Computed values

r2SCAN predicts that Cd₂O₃Zn(100) surface (space group Imm2, No. 44) has a specific surface energy of 0.92 J/m2.

r2SCAN+U+rVV10 gives Ti4VO8 (space group P1) a mass density of 4.18 g/cm³ and an E_compound − E_competing phases of 154 meV/atom.

r2SCAN predicts that the (001) surface of BaMgNi2 (space group Pmma) has a specific surface energy of 0.35 J/m2.

r2SCAN+rVV10 gives a neutral Ag vacancy in Ag2HgSiTeS3 (space group Cm) (Ag-rich) a defect formation energy of 0.27 eV.

r2SCAN gives BiPd₂Te₃(010) surface (space group P2₁, No. 4) a specific surface energy of 0.37 J/m2.

r2SCAN predicts that Cu₂Ni₇ (space group P3̄m1, No. 164) has a shear elastic modulus of 94 GPa and an elastic modulus (E) of 244 GPa.

Measurements on RbCO2N5 (Cc) find a volume of 14.79 Å³/atom (100 K, diffraction). r2SCAN predicts that RbCO2N5 (space group Cc) has a mean atomic volume of 15.2 Å^3/atom.

r2SCAN+rVV10 predicts that InNY₃ (space group Pm3̄m, No. 221) has a shear elastic modulus of 72 GPa and an elastic modulus (E) of 171 GPa.

r2SCAN gives Mn2Fe3Al4 (space group P1) a magnetic moment of 0.00 μB/atom.

HSE06 gives Ba₂S₈Sn₃ (space group Pc, No. 7) a calculated smallest valence-to-conduction band separation at the same k-point of 2.81 eV, a calculated energy gap including spin-orbit interaction of 2.81 eV, a mass density of 3.70 g/cm³ and an E_compound − E_competing phases of 52 meV/atom.

r2SCAN gives Al₅Mn₃ (space group P4/mmm, No. 123) a formation energy from the elements of -0.24 eV per atom.

r2SCAN+U predicts that a neutral missing Ni atom in BaNiO₆SrW (space group F4̄3m, No. 216) (Ni-rich) has a defect formation energy of 4.87 eV.

r2SCAN+rVV10 predicts that SeTe (space group P1, No. 1) has a mass density of 5.69 g/cm³, an E_compound − E_competing phases of 2 meV/atom and a cohesive energy (E_coh) of 2.62 eV per atom.

r2SCAN predicts that Ga₆La₄O₁₅ (space group Ima2, No. 46) has a calculated energy band gap of 3.70 eV.

r2SCAN gives KSbS2 (space group C2/c) a formation energy from the elements of -0.87 eV per atom.

r2SCAN predicts that Ga₂Ni₄Pr₃ (space group C2/m, No. 12) (remark: 4f moments left out) has a magnetic moment of 0.00 μB/atom.